DFT results

SrCa₄O₅ [C2/m, No. 12], -1.6% isotropic strain within the (001) plane by r2SCAN meta-GGA → frequency of the lowest Γ-point optical mode (negative values denote imaginary frequencies) 135.7 cm⁻¹, average ε_∞ 3.540, long-wavelength refractive index n_∞ averaged over polarisation directions 1.882
Sn5SSe3Te [R3m], +0.75% uniaxial strain along [0001] by r2SCAN meta-GGA → mean lateral strain ε_lat -0.207 %
LiGa₂Ge [P4/mmm, No. 123] by DFT-LDA → mean density of states in a window of roughly ±0.2 eV centred on E_F 0.302 states/eV per atom
In₂GaN₂As [P3m1, No. 156], [1-100]–[11-20] shear strain: +1.5% by DFT (PBEsol) → mean density of states in a window of roughly ±0.2 eV centred on E_F 0.093 states/eV per atom, E_strain 0.652 meV per atom, τ 0.773 GPa
GaNbO₄ [F-43m, No. 216], +0.75% [110] uniaxial strain by r2SCAN meta-GGA → average volume per atom 25 Å^3/atom [observed: unstrained GaNbO4 (C2): volume = 12.59 Å³/atom (diffraction)]
K₂HOCl [P2₁/m, No. 11] by r2SCAN meta-GGA → calculated electronic band gap 4.5 eV
Mg₃BiClI₂ [Pm, No. 6] by HSE06 hybrid DFT → E_form -1.0 eV per atom
SiP [P6₃/mmc, No. 194] by r2SCAN+D3(BJ) → mean density of states in a window of roughly ±0.2 eV centred on E_F 0.191 states/eV per atom, average Fermi velocity 10.78 10⁵ m/s, total energy with respect to the R-3m structure 284.3 meV per atom
Pb₂CdS₂Se [Cm, No. 8] by SCAN → calculated minimum vertical band gap 1.380 eV
TiMnCoSn [F-43m, No. 216], +1.5% isotropic strain within the (001) plane by r2SCAN meta-GGA → frequency of the lowest Γ-point optical mode (negative values denote imaginary frequencies) 217.2 cm⁻¹
Ba₂RuInO₆ [Fm-3m, No. 225], +1.5% isotropic strain within the (111) plane by B1WC (remark: not the ground state) → calculated electronic band gap 2.1 eV
ZrNb₂CN₂ [I4/mmm, No. 139] by HSE06 hybrid DFT → E_form -1.1 eV per atom
Ti₂Ru₃Al [P4/mmm, No. 123] by HSE06 hybrid DFT → E_form -1.0 eV per atom
cubic SrTiO₃ [Pm-3m, No. 221], [110]–[001] shear strain: +2.25% by r2SCAN meta-GGA → frequency of the lowest Γ-point optical mode (negative values denote imaginary frequencies) -103.5 cm⁻¹, average ε_∞ 5.642, long-wavelength refractive index n_∞ averaged over polarisation directions 2.375 [observed: unstrained SrTiO3 (cubic, Pm-3m): refractive index = 2.41 (mean index); unstrained SrTiO3 (perovskite, Pm-3m): electronic permittivity = 5.2]
Ti₃Si₄ [I4/mmm, No. 139] by optPBE-vdW → average volume per atom 15 Å^3/atom
Al₄P₃N [R3m, No. 160] by r2SCAN-L → E_form -0.7 eV per atom